First-principles data

When monoclinic Bi2OSe2 in C2/m, No. 12 is calculated with r2SCAN+D4, the shear modulus is 15 GPa and the Young's modulus is 39 GPa.
When Bi7ScGe8Te20 in P3m1 is calculated with r2SCAN+D4, the formation energy is -0.2 eV/atom.
When Ag8Cu8Hg7NiGe8S32 in C2 is calculated with DFT (r2SCAN), the density is 5.45 g/cm³, the energy above competing phases is 13 meV/atom, the cohesive energy is 3.26 eV/atom and the states at Fermi level is 0.00 per eV per atom.
When the (001) surface of CaRu2As2 in I4/mmm is calculated with RPBE, the adsorption energy of O by RPBE is 0.21 eV, the adsorption energy of CO by RPBE is -0.41 eV and the adsorption energy of O less that of CO by RPBE is 0.62 eV.
When hexagonal CoAs in P6_3/mmc, No. 194 is calculated with r2SCAN+rVV10, the density is 8.30 g/cm³, the energy above competing phases is 40 meV/atom, the cohesive energy is 4.22 eV/atom and the states at Fermi level is 0.49 per eV per atom. In the lab, CoAs (Pnma) shows a density of 8.22 g/cm³ (300 K).
When monoclinic Tl2Hg3S4 in C2/c, No. 15 is calculated with hybrid DFT (HSE06), the calculated band gap is 2.3 eV. In experiments on Tl2Hg3S4 (C2/c), the optical gap is 2.05 eV (at an unstated temperature).
We ran DFT-PBEsol on hexagonal Zr4TlC3 in P6_3/mmc, No. 194 and found that its formation energy is -0.8 eV/atom.
When a neutral vacant In site in orthorhombic InAsTe in Pnma, No. 62 is calculated with r2SCAN+rVV10, the change of the net moment by a vacancy is 0.00 μB.
When orthorhombic SbO(AsO4) in P2_12_12_1, No. 19 is calculated with DFT (r2SCAN), the density is 4.61 g/cm³, the energy above competing phases is -77 meV/atom and the cohesive energy is 4.19 eV/atom.
When a dilute Ag impurity in tetragonal Nb3Ga2 in P4/mbm, No. 127 is calculated with DFT (r2SCAN), the heat of solution of Ag on Nb's site is 1.00 eV, the heat of solution of Ag on Nb's site at saturation is 1.00 eV, the change of volume by one atom of Ag on Nb's site is 0.3 Å³ and the binding energy of Ag on Nb's site with a vacancy is 0.61 eV.
When Nd5ErS8 in I-4 is calculated with r2SCAN+rVV10, the volume is 22 Å³/atom.
We ran r2SCAN+rVV10 on a neutral vacant Te site in tetragonal BiAlTeCl4 in I-4, No. 82 (at the Te-rich extreme) and found that its formation energy is 1.3 eV.